First-principles data

orthorhombic ReMo3S8 (Pmm2), (010) in-plane biaxial strain of -1.6%; GFN1-xTB (tight binding) (remark: doubtful: it relaxed to a cell whose proportions differ from the given one's by over 8%); density of states within about 0.4 eV of the Fermi level: 0.260 states/eV per atom; energy relative to the unstrained cell: 5.277 meV/atom; mean in-plane stress, positive in tension: -2.955 GPa
PbO (Cmc21), on the lattice of SnO; HSE06@PBE; calculated smallest direct gap: 2.560 eV; vs experiment: unstrained PbO (P4/nmm): smallest direct gap 2.84 eV (300 K, optical absorption)
tetragonal TaTiC2 (P4/mmm); DFT (PBE); formation energy: -0.8 eV per atom
tetragonal WMoO6 (P4/mmm), (001) in-plane biaxial strain of +1.5%; DFT-LDA; lowest optical phonon at the zone centre (negative if imaginary): -674.7 cm⁻¹
SbNbTe4 (Cmmm); hybrid DFT (HSE06); calculated band gap: 0.0 eV
tetragonal Al6GaSb7 (I-4m2); PET-OMat-S (machine-learned potential); elastic constant C44: 36.36 GPa; Poisson's ratio (Hill average): 0.257; Vickers hardness (empirical estimate): 4.276 GPa; longitudinal speed of sound in a polycrystal: 4.508 km/s; transverse speed of sound in a polycrystal: 2.579 km/s; elastic Debye temperature: 273.9 K
hexagonal GaFe6MgGe5 (P-6m2); DFT (PBE); lattice constant a: 5.011 Å; lattice constant c: 8.122 Å
WMoSe2Te2 (P-6m2); DFT-LDA (remark: doubtful: it includes the strain energy of another functional's geometry); formation energy: -0.3 eV per atom